Simulation summary

hexagonal close-packed palladium, -2% isotropic strain within the (10-10) plane by PET-OMAD-S (machine-learned potential) -> volume 14.4 Å3/atom; vs measured: unstrained Pd (Fm-3m): volume = 14.71 Å³/atom (diffraction)
rock-salt InN in Fm-3m by PBEsol -> volume 12.5 Å3/atom; vs measured: InN (P63mc): volume = 15.39 Å³/atom (diffraction)